Q: What does PET-OMAD-S (machine-learned potential) give for alpha-cristobalite SiO2 in P43212?
A: The volume is 14.8 Å^3/atom.
Experiment gives SiO2 (P43212) a volume of 14.27 Å³/atom (296 K, diffraction).

Q: What does PET-OMAD-S (machine-learned potential) give for TaNb3C4 in Pm-3m?
A: The volume is 11.0 Å^3/atom.

Task: estimate the GGA-PBE result for TiNiGeSi in Pmn21, no. 31.
Answer: volume 14.0 Å^3/atom

Task: estimate the ADP (force field) result for alpha-Cr.
Answer: volume 11.9 Å^3/atom
Experiment gives Cr (Im-3m) a volume of 11.99 Å³/atom (diffraction).

Task: estimate the GGA-PBEsol result for Mg2TiSnO6 in R3, no. 146.
Answer: volume 10.8 Å^3/atom

Task: estimate the GGA-PBEsol result for rock-salt HfC in Fm-3m (remark: doubtful).
Answer: volume 12.2 Å^3/atom

Task: estimate the DFT-LDA result for As2Te3 in C2/m, no. 12.
Answer: volume 26.8 Å^3/atom
When it is measured, the volume is 28.25 Å³/atom (diffraction).

Task: estimate the PET-MAD-S 1.6 (machine-learned potential) result for Si7GeC3Sn3 in Cm, no. 8.
Answer: volume 18.1 Å^3/atom

Task: estimate the PET-MAD-S 1.6 (machine-learned potential) result for α-MoB.
Answer: volume 10.3 Å^3/atom
Experimentally, MoB (I41/amd) has a volume of 10.23 Å³/atom (diffraction).

Q: What does WC give for paraelectric LiNbO3 in R-3c, no. 167?
A: The volume is 10.7 Å^3/atom.
Experimentally, it has a volume of 10.29 Å³/atom (diffraction).

Task: estimate the GGA-PBEsol result for Hg2SeS in P-4m2.
Answer: volume 27.2 Å^3/atom

Q: What does PBE+D3 give for BiSbSeTe2 in Cm, no. 8?
A: The volume is 32.3 Å^3/atom.